{"compound": "MgZn3O4", "space_group": "Pm", "system": "at 2 GPa", "method": "MACE-MPA-0+D3(BJ) (machine-learned potential)", "volume per atom [Å³/atom]": 11.9}
{"compound": "rock-salt AlAs", "space_group": "Fm-3m", "system": "+3% biaxial strain in the (001) plane", "measured": "unstrained AlAs (F-43m): volume = 22.67 Å³/atom (diffraction)", "method": "PET-OMAD-S (machine-learned potential)", "volume per atom [Å³/atom]": 18.9}
{"compound": "Sc3TiN4", "space_group": "Pm-3m", "system": "+2% uniaxial strain along [111]", "method": "SevenNet-0 (machine-learned potential)", "volume per atom [Å³/atom]": 11.1}
{"compound": "WNbS₂Se₂", "space_group": "P3m1", "system": "-1.5% biaxial strain in the (0001) plane", "method": "GFN1-xTB (tight binding)", "volume per atom [Å³/atom]": 17.1}
{"compound": "ZrAl", "space_group": "P4/mmm", "system": "-1.6% uniaxial strain along [001]", "method": "PBEsol", "volume per atom [Å³/atom]": 18.6}
{"compound": "InGa₃Sb₄", "space_group": "R3m", "system": "at 8 GPa", "method": "r²SCAN", "volume per atom [Å³/atom]": 27.0}
{"compound": "WNi", "space_group": "P4/mmm", "system": "+1.6% biaxial strain in the (001) plane", "method": "PBEsol", "volume per atom [Å³/atom]": 13.2}
{"compound": "hexagonal TiB₂", "measured": "volume = 8.59 Å³/atom (diffraction)", "method": "RPBE", "volume per atom [Å³/atom]": 8.7}
{"compound": "InS", "space_group": "I4/mcm", "measured": "InS (Pnnm): volume = 23.29 Å³/atom (diffraction)", "method": "MACE-MPA-0 (machine-learned potential)", "volume per atom [Å³/atom]": 27.0}
{"compound": "Sr₂NbHfO₆", "space_group": "P4/mmm", "method": "PBE", "volume per atom [Å³/atom]": 13.8}
{"compound": "Pt₂GaAl₂", "space_group": "P3m1", "method": "MACE-MPA-0 (machine-learned potential)", "volume per atom [Å³/atom]": 16.3}
{"compound": "V2Se2Te", "space_group": "R3m", "method": "rev-vdW-DF2", "volume per atom [Å³/atom]": 21.1}
{"compound": "LiCdAuSn", "space_group": "F4̄3m", "method": "r2SCAN+D3(BJ)", "volume per atom [Å³/atom]": 18.7}
{"compound": "GaSb", "method": "LDA", "volume per atom [Å³/atom]": 27.8}
{"compound": "spinel ZnGa₂O₄", "method": "MACE-MPA-0 (machine-learned potential)", "volume per atom [Å³/atom]": 10.8}
{"compound": "HoB₂", "space_group": "P6/mmm", "measured": "volume = 11.85 Å³/atom (diffraction)", "method": "r²SCAN", "volume per atom [Å³/atom]": 11.9}
{"compound": "ZrSe₂", "space_group": "Pca2₁", "method": "PET-OMAD-S (machine-learned potential)", "volume per atom [Å³/atom]": 22.4}
{"compound": "Sr₂InTaO₆", "space_group": "Fm3̄m", "measured": "volume = 13.84 Å³/atom (diffraction)", "method": "SevenNet-0 (machine-learned potential)", "volume per atom [Å³/atom]": 14.1}
{"compound": "Y₂Sc₂InN₅", "space_group": "Cm", "method": "PBEsol", "volume per atom [Å³/atom]": 12.7}
{"compound": "TaW₂", "space_group": "Fmmm", "system": "-0.75% uniaxial strain along [010]", "method": "PET-OMAD-S (machine-learned potential)", "volume per atom [Å³/atom]": 16.2}
{"compound": "gamma′-Ni3Al", "space_group": "Pm-3m", "method": "PET-OMat-S (machine-learned potential)", "volume per atom [Å³/atom]": 11.2}
{"compound": "CuInSe₂", "space_group": "P4̄m2", "system": "-1% biaxial strain in the (001) plane", "measured": "unstrained CuInSe2 (I-42d): volume = 24.29 Å³/atom (diffraction)", "method": "WC", "volume per atom [Å³/atom]": 24.0}
{"compound": "Ba₂ZrTiO₆", "space_group": "P4/mmm", "system": "-2% uniaxial strain along [001]", "method": "rigid-ion Morse (force field)", "volume per atom [Å³/atom]": 13.6}
{"compound": "Pt4SiGe3", "space_group": "Pm", "system": "-3.6% biaxial strain in the (001) plane", "method": "PET-OMat-S (machine-learned potential)", "volume per atom [Å³/atom]": 18.0}
{"compound": "Nb₄N₂O", "space_group": "P6̄m2", "method": "MS2", "volume per atom [Å³/atom]": 12.6}
{"compound": "PtPd₃Ge₂Si₂", "space_group": "Pm", "system": "at 2 GPa", "method": "PET-OMAD-S (machine-learned potential)", "volume per atom [Å³/atom]": 15.1}
{"compound": "Hg3S2Te", "space_group": "P3m1", "method": "PBE", "volume per atom [Å³/atom]": 30.0}
{"compound": "cubic perovskite PbZrO₃", "measured": "PbZrO3 (Pbam): volume = 14.27 Å³/atom (100 K, diffraction)", "method": "r²SCAN", "volume per atom [Å³/atom]": 14.4}
{"compound": "InAgAu₂Sn₂", "space_group": "Immm", "method": "PBE", "volume per atom [Å³/atom]": 22.4}
{"compound": "Cd₃ZnS₃Se", "space_group": "Pm", "system": "+2.25% uniaxial strain along [010]", "method": "LDA", "volume per atom [Å³/atom]": 23.2}
{"compound": "In₂YAlN₄", "space_group": "C2", "method": "LDA", "volume per atom [Å³/atom]": 14.3}
{"compound": "Ge₂SiN₄", "space_group": "P2₁/m", "system": "-3% biaxial strain in the (001) plane", "method": "SevenNet-0 (machine-learned potential)", "volume per atom [Å³/atom]": 11.5}